Calculated properties

## rutile MgF2 [P42/mnm], -3.6% biaxial strain in the (001) plane
PET-OMAD-S+D3(BJ) (machine-learned potential) results
remark: without LO-TO splitting
highest-frequency Γ mode without LO–TO splitting: 565 cm-1
experiment: unstrained MgF2 (P42/mnm): highest zone-centre phonon = 515 cm⁻¹ (polarized Raman scattering at room temperature)

## Mg2ScGa3O8 [R-3m]
SevenNet-l3i5 (machine-learned potential) results
remark: without LO-TO splitting
highest-frequency Γ mode without LO–TO splitting: 639 cm-1

## Zn3S2Se [P3m1]
DFT (LDA) results
remark: without LO-TO splitting
highest-frequency Γ mode without LO–TO splitting: 350 cm-1

## α-cristobalite SiO2 [P41212], -2% uniaxial strain along [001]
non-SCC DFTB (tight binding) results
remark: without LO-TO splitting
highest-frequency Γ mode without LO–TO splitting: 1171 cm-1
experiment: unstrained SiO2 (P41212): highest zone-centre phonon = 1196 cm⁻¹ (powder, infrared spectroscopy)

## Y4P2Se3 [P-6m2]
MACE-MPA-0 (machine-learned potential) results
remark: without LO-TO splitting
highest-frequency Γ mode without LO–TO splitting: 231 cm-1

## LiWO3 [R-3c]
SevenNet-l3i5 (machine-learned potential) results
remark: without LO-TO splitting
highest-frequency Γ mode without LO–TO splitting: 621 cm-1

## CsLiTeO4 [I-4]
PET-MAD-S 1.6 (machine-learned potential) results
remark: without LO-TO splitting
highest-frequency Γ mode without LO–TO splitting: 821 cm-1

## ordered CdSe0.5Te0.5 [R3m], -3% biaxial strain in the (0001) plane
PET-OMat-S (machine-learned potential) results
remark: without LO-TO splitting
highest-frequency Γ mode without LO–TO splitting: 169 cm-1

## SnSiGe2O8 [P2/m], +2.25% shear strain between [001] and [010]
rigid-ion Morse (force field) results
remark: without LO-TO splitting
highest-frequency Γ mode without LO–TO splitting: 958 cm-1

## CuInSe2 (copper indium selenide) [P-4m2], +2% biaxial strain in the (001) plane
DFT-PBEsol results
remark: without LO-TO splitting
highest-frequency Γ mode without LO–TO splitting: 199 cm-1
experiment: unstrained CuInSe2 (I-42d): highest zone-centre phonon = 212 cm⁻¹ (unpolarised far-infrared reflectivity)

## PtTe2, sheet
DFT-PBEsol results
remark: without LO-TO splitting
highest-frequency Γ mode without LO–TO splitting: 183 cm-1

## ScV3As5 [P-62m]
MACE-MPA-0 (machine-learned potential) results
remark: without LO-TO splitting
highest-frequency Γ mode without LO–TO splitting: 238 cm-1

## YGa5N6 [Cm]
MACE-MPA-0 (machine-learned potential) results
remark: without LO-TO splitting
highest-frequency Γ mode without LO–TO splitting: 650 cm-1

## ordered Sn0.5Ge0.5 [Pmma], +2.25% shear strain between [100] and [010]
DFT-r2SCAN results
remark: without LO-TO splitting
highest-frequency Γ mode without LO–TO splitting: 239 cm-1

## Zr5CN4 [R-3m]
PET-MAD-S 1.6 (machine-learned potential) results
remark: without LO-TO splitting
highest-frequency Γ mode without LO–TO splitting: 554 cm-1

## ordered In0.75Ga0.25Sb [P-43m]
DFT (LDA) results
remark: doubtful; without LO-TO splitting
highest-frequency Γ mode without LO–TO splitting: 195 cm-1